Calculated properties

Compound	Space group	Case	Method	Remark	Result	experimental value
Nb3Hg	Pm-3n	-	HISS	-	density of states N(E) averaged over approximately E<sub>F</sub> ± 0.2 eV 1.235 states/eV per atom	-
TaInS2	P-6m2	-1.2% uniaxial strain along [0001]	r2SCAN meta-GGA	-	density of states N(E) averaged over approximately E<sub>F</sub> ± 0.2 eV 0.320 states/eV per atom; Fermi velocity averaged over the Fermi surface 5.207 10⁵ m/s; direction-averaged ω<sub>p</sub> 3.559 eV; in-plane Drude plasma frequency 3.870 eV; ω<sub>p</sub> ∥ c 2.837 eV; direction-averaged ρλ 23.00 10⁻¹⁶ Ω m²	-
CaAl<sub>2</sub>SiGeO<sub>8</sub>	P3, #143	-	HSE06 hybrid DFT	doubtful: it includes the strain energy of another functional's geometry	ΔE<sub>mix</sub> vs. P-3 CaAl<sub>2</sub>Si<sub>2</sub>O<sub>8</sub> and P-3 CaAl<sub>2</sub>Ge<sub>2</sub>O<sub>8</sub> 5.422 meV/atom	-
Y<sub>6</sub>Al<sub>2</sub>C	Fm-3m, #225	-	optB88-vdW	-	atomic volume 25.0 Å3/atom	-
Mg5Ag	R32	-	DFT-LDA	-	density of states N(E) averaged over approximately E<sub>F</sub> ± 0.2 eV 0.285 states/eV per atom	-
TiNi<sub>5</sub>	Cmmm, #65	-1% uniaxial strain along [001]	DFT-LDA	-	atomic volume 10.6 Å3/atom	-
Cu<sub>3</sub>NbSe<sub>3</sub>Te	R3m, #160	-	DFT (PBEsol)	-	hole effective mass (harmonic mean over directions) 0.482 m₀; shear modulus (VRH average) 25.60 GPa; Hill Young's modulus E<sub>H</sub> 63.34 GPa; C<sub>11</sub> 69.75 GPa; C<sub>12</sub> 20.45 GPa	-
FrInSe<sub>2</sub>	R-3m, #166	-	PET-MAD-S 1.6+D3(BJ) (machine-learned potential)	-	lowest optical phonon frequency at Γ (imaginary shown as negative) 40.47 1/cm	-
CsBiSTe	R3m, #160	-	GAM	-	enthalpy of formation -0.58 eV atom⁻¹	-
NiIr<sub>3</sub>	Pm-3m, #221	-	MACE-MPA-0 (machine-learned potential)	-	v<sub>L</sub> (polycrystal) 5.420 km s⁻¹; v<sub>t</sub> (polycrystal) 2.939 km s⁻¹; Debye temperature derived from elastic moduli 407.1 K	-
In<sub>6</sub>P<sub>3</sub>As<sub>2</sub>Sb	Pmm2, #25	-	r2SCAN meta-GGA	doubtful: the gap is so narrow that the bands may be inverted	conduction-band effective mass 0.03 m₀	-
ordered PdAl<sub>0.5</sub>Ga<sub>0.5</sub>	P4/mmm, #123	-	DFT-LDA	-	density of states N(E) averaged over approximately E<sub>F</sub> ± 0.4 eV 0.326 states/eV per atom	-
ScIn<sub>3</sub>O<sub>6</sub>	Pmn2<sub>1</sub>, #31	-	HSE06 hybrid DFT	doubtful	hole effective mass (harmonic mean over directions) 2.048 m₀	-
Pt<sub>2</sub>RhZn	Pmm2, #25	-	DFT (PBEsol)	-	atomic volume 14.2 Å3/atom	-
LaAgGa<sub>2</sub>Al	I-4m2, #119	-	r2SCAN meta-GGA	-	ρλ along the c-axis 27.04 10⁻¹⁶ Ω m²	-
ordered CdS<sub>0.5</sub>Te<sub>0.5</sub>	I4<sub>1</sub>/amd, #141	-	MACE-MPA-0 (machine-learned potential)	-	atomic volume 24.9 Å3/atom	-
LiRuBr6	R-3	-	SevenNet-l3i5 (machine-learned potential)	not the ground state	K<sub>0</sub> 12 GPa	-
ZrAuIn2	P4/mmm	-	DFT-LDA	-	atomic volume 19.6 Å3/atom	-
CuIn<sub>3</sub>P<sub>2</sub>S<sub>2</sub>	P-4m2, #115	-	DFT-LDA	-	lowest optical phonon frequency at Γ (imaginary shown as negative) 51.50 1/cm	-
ZnInGaS<sub>4</sub>	I-4, #82	-	r2SCAN+D4	-	lowest optical phonon frequency at Γ (imaginary shown as negative) 91.50 1/cm; orientationally averaged electronic relative permittivity ε<sub>r</sub>,∞ 5.584; directionally averaged long-wavelength refractive index 2.363; refractive index difference n<sub>e</sub> − n<sub>o</sub> -0.030	-
NbNi<sub>2</sub>Ga	Fm-3m, #225	on the lattice of VNi2Ga	DFT (PBEsol)	-	calculated energy band gap 0.00 eV	unstrained NbNi2Ga (Fm-3m): band gap 0 eV (a metal, no gap)
Hg<sub>2</sub>AsI<sub>2</sub>	P-1, #2	at 4 GPa	PET-MAD-S 1.6+D3(BJ) (machine-learned potential)	-	lowest optical phonon frequency at Γ (imaginary shown as negative) 30.58 1/cm	-
ZrAuCl6	P-1	-3% biaxial strain in the (010) plane, other dimensions held	rVV10	-	lowest optical phonon frequency at Γ (imaginary shown as negative) 59.12 1/cm	-
Ba<sub>2</sub>CoSbO<sub>6</sub>	Fm-3m, #225	-	SCAN	not the ground state	net magnetization 0.40 Bohr magnetons per atom	-
RbPtO6Br	P312	-	SevenNet-0 (machine-learned potential)	-	enthalpy of formation -0.36 eV atom⁻¹	-
Ti8Mo2NiPt	I4/mmm	-1.5% biaxial strain in the (100) plane	HSE06 hybrid DFT	-	atomic volume 15.4 Å3/atom	-
PdIn2	I4/mcm	-	mBEEF	-	density of states N(E) averaged over approximately E<sub>F</sub> ± 0.4 eV 0.374 states/eV per atom	-
ordered Hf<sub>0.2</sub>Zr<sub>0.8</sub>Se<sub>2</sub>	P-3m1, #164	+3% uniaxial strain along [11-20], other dimensions held	HSE06 hybrid DFT	-	calculated direct gap E<sub>g</sub>,dir 1.616 eV	-
Co<sub>5</sub>Ga	Cmmm, #65	-	DFT (PBEsol)	-	v<sub>L</sub> (polycrystal) 5.911 km s⁻¹; v<sub>t</sub> (polycrystal) 3.004 km s⁻¹; Debye temperature derived from elastic moduli 453.5 K	-
WNbS<sub>3</sub>Te	P3m1, #156	-	r2SCAN meta-GGA	-	calculated energy band gap 0.00 eV	-
Be2Mg2Se3Te	R3m	+1% uniaxial strain along [1-100]	r2SCAN meta-GGA	-	ΔE vs. the undeformed cell 0.468 meV/atom; stress along the uniaxial loading direction (positive for tension) 0.644 GPa	-
BeCdGe2As4	I-42m	on the lattice of BeZnGe2As4	PET-OMat-S (machine-learned potential)	-	lowest optical phonon frequency at Γ (imaginary shown as negative) 57.36 1/cm	-